Q: What does r2SCAN give for Cr3FeNiSiC (F-43m)?
A: The modulus of rigidity (G) is 116 GPa and the E is 285 GPa.

Q: What does r²SCAN+U give for Ag2Cu2O3 (No. 141)?
A: The average volume per atom is 13.3 Å3/atom.
When it is measured, the volume is 13.22 Å³/atom (diffraction).